DFT results

| Crystal | Space group | Case | lab value | Method | Remark | Result |
|---|---|---|---|---|---|---|
| Zn4SnTe5 | R-3m | - | - | PET-MAD-S 1.6 (machine-learned potential) | without LO-TO splitting | top zone-centre optical mode 160 1/cm |
| intermetallic RuRh3 | Pmmm | - | - | PBEsol | - | bulk elastic modulus 310 GPa |
| ZnAl2Se4 | I-42m | -1% biaxial strain in the (110) plane | - | r2SCAN | - | lowest Γ-point phonon frequency excluding acoustic modes (imaginary reported as negative) 91.85 1/cm |
| beta-GaS | - | - | a = 3.585 Å (GaS type), density = 3.86 g/cm³ (298 K) | HSE06+D3 | - | cell length a 3.584 Å; c-axis lattice parameter 15.80 Å; density 3.848 g cm⁻³; avg. NN distance rNN 2.327 Å; distance from sulfur to the closest atom in its first coordination shell 2.327 Å; longest S–X distance (X = first-shell neighbor) 2.327 Å |
| tantalum aluminum boride Ta2AlB | P63/mmc | - | - | HSE06 | without LO-TO splitting | top zone-centre optical mode 716 1/cm |
| intermetallic HfTi4Mn | C2/m | -3.6% biaxial strain in the (001) plane, other dimensions held | - | PBEsol | - | lowest Γ-point phonon frequency excluding acoustic modes (imaginary reported as negative) 113.5 1/cm |
| BiSbSe2Te | Cm | - | BiSbSe2Te (tetradymite solid solution, R-3m): band gap = 0.3 eV (77 K, scanning tunneling spectroscopy) | optB86b-vdW | - | calculated Eg 0.4 eV |
| NbTa2C2Si | I4mm | - | - | optB86b-vdW | doubtful: it includes the strain energy of another functional's geometry | E_f -0.3 eV per atom |
| SnCl3 | C2/m | at 8 GPa | - | HSE06+D3 | doubtful: the cells may differ in a second way, such as a distortion that only some of them made, so their differences needn't come from the stated change; without LO-TO splitting | top zone-centre optical mode 393 1/cm |
| rock-salt BaTe | Fm-3m | - | - | PBEsol | - | frequency of the highest optical mode at Γ in the computed cell 103.1 1/cm |
| zirconium aluminum silicide ZrAl2Si2 | P-3m1 | - | - | PBEsol | - | E_f -0.3 eV per atom |
| TaNi2 | P6/mmm | on the lattice of MoNi2 | - | HISS | - | DOS within ~0.2 eV of EF 0.658 states/eV per atom; degree of spin polarisation around EF -15.17 %; largest local magnetic moment (spin contribution) 0.299 μB |
| MnPdO4 | P-1 | - | - | optB88-vdW | doubtful: it includes the strain energy of another functional's geometry | E_f -1.2 eV per atom |
| MgHfIr2 | Fm-3m | on the lattice of MgTiIr2 | - | r2SCAN | - | avg. NN distance rNN 2.666 Å; mean bond length between the Hf site and its 8 nearest neighbours 2.666 Å |
| intermetallic Nb4Mn | I4/m | +1% biaxial strain in the (001) plane | - | r²SCAN+rVV10 | - | DOS within ~0.2 eV of EF 0.875 states/eV per atom; ΔE vs. the undeformed cell 2.803 meV atom⁻¹; mean in-plane stress (negative in compression) 2.679 GPa |
| B7AlN4P4 | P3m1 | - | - | r2SCAN | - | density 3.108 g cm⁻³; avg. NN distance rNN 1.708 Å; cell length a 2.974 Å; c-axis lattice parameter 19.71 Å |